At the vdW-DF2, Reuss's bound, as under hydrostatic pressure level, trigonal Ca(OH)2 [#164] shows a K0 of 28 GPa. In the lab, Ca(OH)2 (P-3m1) shows a bulk modulus of 32.2 GPa (single crystal, Brillouin scattering). At the MS2 level, cubic K2Zn(CN)4 [#227] shows a K0 of 18 GPa. At the PBE0 level, marshite (CuI) shows a K0 of 37 GPa. Experiment gives it a bulk modulus of 36.6 GPa (powder, high-pressure neutron diffraction). According to SCAN, NaClO3 [P213] has a K0 of 33 GPa. Experimentally, NaClO3 (P213) has a bulk modulus of 25.6 GPa (298 K, adiabatic). According to LAK, cubic GdAl2 [#227] has a K0 of 84 GPa. In experiments on it, the bulk modulus is 78 GPa. According to PBE0, spinel Ge3N4 has a K0 of 260 GPa. In the lab, it shows a bulk modulus of 322 GPa (laser ultrasonics). According to r2SCAN+D3, hcp Mg has a K0 of 42 GPa. When it is measured, the bulk modulus is 34.6 GPa (hexagonal, single crystal, from elastic constants). According to r2SCAN, Reuss's bound, as under hydrostatic pressure, orthorhombic Al2W3O12 [#60] has a K0 of 52 GPa. According to RPBE, chalcopyrite CuInTe2 has a K0 of 37 GPa. As measured, it has a bulk modulus of 45 GPa (at room temperature). According to rev-vdW-DF2, zinc-blende HgSe has a K0 of 46 GPa. In experiments on it, the bulk modulus is 51.66 GPa (ultrasonic elastic constants). At the HSEsol level, MgSiO3 ilmenite shows a K0 of 220 GPa. When it is measured, the bulk modulus is 212 GPa (ilmenite, adiabatic). According to vdW-DF-cx, KTP-type RbTiO(PO4) has a K0 of 85 GPa. At the HSEsol level, CaMgSi2O6 diopside shows a K0 of 116 GPa. In experiments on it, the bulk modulus is 116.4 GPa (diopside, 298 K, adiabatic). At the revPBE level, tetragonal CeCu2Si2 [#139] shows a K0 of 107 GPa. In the lab, it shows a bulk modulus of 125 GPa. According to r2SCAN+U, monoclinic NiSO4·H2O [#15] has a K0 of 68 GPa. Experiment gives it a bulk modulus of 63.4 GPa (single crystal, single-crystal XRD in a diamond-anvil cell to 2.3 GPa). According to PBE0, perovskite BaSnO3 has a K0 of 161 GPa. In experiments on it, the bulk modulus is 176 GPa (cubic perovskite, powder, 300 K, high-pressure synchrotron x-ray diffraction). According to BLYP, rock-salt MgS [Fm-3m] has a K0 of 68 GPa. Measurements on it find a bulk modulus of 78.9 GPa. At the PBEsol level, cubic PrFe4P12 [#204] shows a K0 of 174 GPa. According to HSE06+D3, hexagonal InN has a K0 of 153 GPa. Measurements on it find a bulk modulus of 140 GPa (wurtzite, 300 K, adiabatic, derived from measured elastic constants). At the r2SCAN, Reuss's bound at 300 K level, monoclinic ZnWO4 shows a K0 of 147 GPa. Experimentally, it has a bulk modulus of 145 GPa (wolframite, powder, high-pressure x-ray diffraction). According to PBE+D3, alpha-Mg3Bi2 has a K0 of 41 GPa. Measurements on it find a bulk modulus of 37 GPa (trigonal CaAl2Si2-type, 300 K, equation of state fit to powder XRD). At the r2SCAN+D4 level, Nb2CAs MAX phase shows a K0 of 220 GPa. Experiment gives it a bulk modulus of 224 GPa (295 K, synchrotron X-ray diffraction in a diamond anvil cell to 41 GPa). At the HSE06, Reuss's bound, as under hydrostatic pressure level, rhombohedral BiFeO3 shows a K0 of 92 GPa. In experiments on it, the bulk modulus is 100 GPa (powder, synchrotron XRD in a diamond anvil cell at room temperature). According to vdW-DF2, under hydrostatic pressure, monoclinic MnWO4 [#13] has a K0 of 112 GPa. Experiment gives MnWO4 (P2/c) a bulk modulus of 131 GPa (single crystal, high-pressure single-crystal diffraction of Macavei and Schulz). According to BLYP, post-perovskite CaPtO3 has a K0 of 134 GPa. At the SCAN level, zinc-blende ZnSe shows a K0 of 66 GPa. Measurements on it find a bulk modulus of 59.5 GPa. At the vdW-DF-cx level, ulexite (NaCaB5O6(OH)6·5H2O) shows a K0 of 39 GPa. At the rVV10 level, Mg2Pb [Fm-3m] shows a K0 of 33 GPa. Experiment gives it a bulk modulus of 38.6 GPa. According to revPBE, rock-salt ZrC [Fm-3m] has a K0 of 216 GPa. Experimentally, it has a bulk modulus of 227.9 GPa (NaCl type). At the RPBE level, orthorhombic CaZrO3 shows a K0 of 140 GPa. As measured, it has a bulk modulus of 154 GPa. According to r2SCAN+D3, mullite-type BiMn2O5 has a K0 of 154 GPa. As measured, it has a bulk modulus of 138 GPa (synchrotron powder XRD in diamond anvil cell). At the vdW-DF-cx level, triclinic CuWO4 [#2] shows a K0 of 114 GPa. Experiment gives it a bulk modulus of 139 GPa.